First-principles data

According to PET-MAD-S 1.6 (machine-learned potential), BaWF6 [R-3m] has a volume per atom of 14.9 Å³/atom.

According to HSE06, O$_{8}$SbScV$_{2}$ [P2, No. 3] has a volume per atom of 20.2 Å³/atom.

According to LDA, AlRh$_{2}$Zn [Fm$\bar{3}$m, No. 225] (uniaxial strain ∥ [001]: +1%) has a volume per atom of 12.9 Å³/atom.

According to HSE06, K2NaLuF6 [I4/m] has a volume per atom of 16.5 Å³/atom.

According to r²SCAN, CuMo$_{3}$ [P2/m, No. 10] has a volume per atom of 14.8 Å³/atom.

At the LDA level, rocksalt indium(III) phosphide [Fm$\bar{3}$m, No. 225] (uniaxial strain ∥ [111]: -1.5%) shows a volume per atom of 20.0 Å³/atom. Experimentally, unstrained InP (F-43m) has a volume of 25.03 Å³/atom (diffraction).

At the PET-MAD-S 1.6 (machine-learned potential) level, Au$_{2}$GaInO$_{4}$ [P$\bar{6}$m2, No. 187] shows a volume per atom of 13.4 Å³/atom.

At the PET-MAD-S 1.6+D3(BJ) (machine-learned potential) level, Br$_{4}$GaHg [P$\bar{1}$, No. 2] (pressure: 3 GPa) shows a volume per atom of 27.1 Å³/atom.

According to HSE06, La$_{3}$OP$_{2}$ [Immm, No. 71] has a volume per atom of 23.9 Å³/atom.

At the HSE06 level, MnNi$_{5}$P [P4/mmm, No. 123] (remark: doubtful) shows a volume per atom of 11.7 Å³/atom.

At the r²SCAN level, In2AlN2Sb [P3m1] shows a volume per atom of 18.8 Å³/atom.

At the r²SCAN level, AtBe$_{2}$P [I$\bar{4}$2d, No. 122] shows a volume per atom of 20.9 Å³/atom.

According to r²SCAN+SOC, BaPdSi$_{3}$ [I4mm, No. 107] has a volume per atom of 19.9 Å³/atom.

At the PBEsol level, Au$_{3}$Ti [P4/mmm, No. 123] shows a volume per atom of 16.6 Å³/atom.

At the r²SCAN level, diiron phosphide [I4/mcm, No. 140] shows a volume per atom of 11.2 Å³/atom. In the lab, Fe2P (P-62m) shows a volume of 10.77 Å³/atom (diffraction).

At the PET-OMat-S (machine-learned potential) level, GeSi$_{5}$ [I$\bar{4}$m2, No. 119] shows a volume per atom of 20.9 Å³/atom.

According to OFR2, Ni$_{3}$Sr$_{2}$ [P$\bar{3}$m1, No. 164] has a volume per atom of 24.5 Å³/atom.

At the r²SCAN level, BaPb2O3 [Imma] shows a volume per atom of 23.1 Å³/atom.

According to PBEsol, Ag$_{3}$K$_{2}$NaSb$_{2}$ [R$\bar{3}$m, No. 166] has a volume per atom of 28.8 Å³/atom.

According to LDA, Br$_{6}$Mo [R$\bar{3}$, No. 148] has a volume per atom of 25.8 Å³/atom.

According to HSE06, fluorite-type CoSi2 [Fm-3m] has a volume per atom of 12.4 Å³/atom. In experiments on it, the volume is 12.87 Å³/atom (diffraction).

According to HSE06, rock-salt TiC [Fm-3m] has a volume per atom of 10.0 Å³/atom. Experimentally, it has a volume of 10.13 Å³/atom (diffraction).

At the PBEsol level, LuZnAsO [R-3m] shows a volume per atom of 16.4 Å³/atom.

At the SevenNet-0 (machine-learned potential) level, CsI$_{6}$LaRb$_{2}$ [R3, No. 146] shows a volume per atom of 59.6 Å³/atom.